BiFePb₂O₆ (space group Fm3̄m, cubic) / r²SCAN / cell volume per atom 13.5 Å^3/atom
AlFe₄VSi₂ (space group R3m, rhombohedral), uniaxially strained by -0.8% along [0001] / r²SCAN / cell volume per atom 10.7 Å^3/atom
CdPd₂MgSr (space group I4̄m2, tetragonal) / GGA-PBEsol / cell volume per atom 21.8 Å^3/atom
β-MoSi₂, +1.6% biaxial strain parallel to (101̄0) / GGA-PBEsol / cell volume per atom 13.6 Å^3/atom; vs experimental value: unstrained MoSi2 (I4/mmm): volume 13.42 Å³/atom (diffraction)
CuPd₅ (space group P6̄2m, hexagonal) / MACE-MPA-0 (machine-learned potential) / cell volume per atom 15.1 Å^3/atom
Pt₆TiHf₃ (space group Amm2, orthorhombic) / GGA-PBEsol / cell volume per atom 16.8 Å^3/atom
LiBSe₂ (space group I4̄2d, tetragonal) / r²SCAN+D3(BJ)-ATM+SOC / cell volume per atom 17.5 Å^3/atom
Al₂Ga₂PSb₃ (space group P1, triclinic), P1 configuration, 42% heteroatomic pairs / GGA-PBEsol / cell volume per atom 26.5 Å^3/atom
Al₅PSb₄ (space group I4̄, tetragonal), at p = 1.5 GPa / r²SCAN / cell volume per atom 26.8 Å^3/atom
Cu₇Ni (space group I4/mmm, tetragonal) / SG4 / cell volume per atom 11.2 Å^3/atom
Sn₂Pb₄S₃Se₃ (space group Cm, monoclinic) / r²SCANh+SOC / cell volume per atom 27.9 Å^3/atom
HgCuLiSiS₄ (space group I4̄, tetragonal) / LDA / cell volume per atom 18.9 Å^3/atom
IBr₃ (space group P1̄, triclinic) / r²SCAN+D3(BJ) / cell volume per atom 34.9 Å^3/atom
Ag5BiO5 (space group C2/m) / GGA-PBEsol / cell volume per atom 14.1 Å^3/atom
cubic CuZrF₆ / GGA-PBEsol / cell volume per atom 16.1 Å^3/atom
Mn4Ni (space group I4/m) / SevenNet-l3i5 (machine-learned potential) / cell volume per atom 11.0 Å^3/atom
Y2SeO6 (space group I-42m), -2% biaxial strain in the (110) plane / r²SCAN / cell volume per atom 13.2 Å^3/atom
MnVLaP₂ (space group I4̄m2, tetragonal) / PET-OMat-S (machine-learned potential) / cell volume per atom 17.5 Å^3/atom
Sn₃In₂Pd₃ (space group R3̄m, rhombohedral) / SOGGA11 / cell volume per atom 21.6 Å^3/atom
Nb₃C₂ (space group P4/mbm, tetragonal) / OFR2 / cell volume per atom 12.0 Å^3/atom
alpha-cristobalite GeO₂ (space group P4₁2₁2, tetragonal) / r²SCAN / cell volume per atom 14.7 Å^3/atom; vs experimental value: GeO2 (P42/mnm): volume 9.20 Å³/atom (diffraction)
InAuGeS₄ (space group I4̄, tetragonal) / HSE / cell volume per atom 24.4 Å^3/atom
Zr₄Mg₅ (space group I4/mmm, tetragonal), +1% biaxial strain parallel to (110) / r²SCAN+D3(BJ) / cell volume per atom 22.5 Å^3/atom
Sn₂V (space group Fddd, orthorhombic) / MACE-MPA-0 (machine-learned potential) / cell volume per atom 20.4 Å^3/atom; vs experimental value: volume 20.24 Å³/atom (diffraction)
TaHfSTe₃ (space group P3m1, trigonal) / HSE06+D3(BJ) / cell volume per atom 24.2 Å^3/atom
B1 TiC, uniaxially strained by +1% along [110] / GGA-PBEsol / cell volume per atom 10.0 Å^3/atom; vs experimental value: unstrained TiC (Fm-3m): volume 10.13 Å³/atom (diffraction)
In₃NiCo₂ (space group P4/mmm, tetragonal) / r²SCAN (remark: doubtful) / cell volume per atom 15.1 Å^3/atom
ZnIr₂YLa (space group Pmmn, orthorhombic), at p = 1.5 GPa / BEEF-vdW / cell volume per atom 21.3 Å^3/atom
Hg₃S₂Se (space group P6₃mc, hexagonal), +3% biaxial strain parallel to (0001) / MS0 / cell volume per atom 28.1 Å^3/atom
Ni₃IrTi₃Si₅ (space group R3m, rhombohedral), -1% biaxial strain parallel to (0001) / r²SCAN / cell volume per atom 14.6 Å^3/atom
CdPb₂S₂Se (space group Immm, orthorhombic) / HSE / cell volume per atom 25.3 Å^3/atom
Pt2In (space group P63/mmc), -1% biaxial strain in the (0001) plane / MS0 / cell volume per atom 16.2 Å^3/atom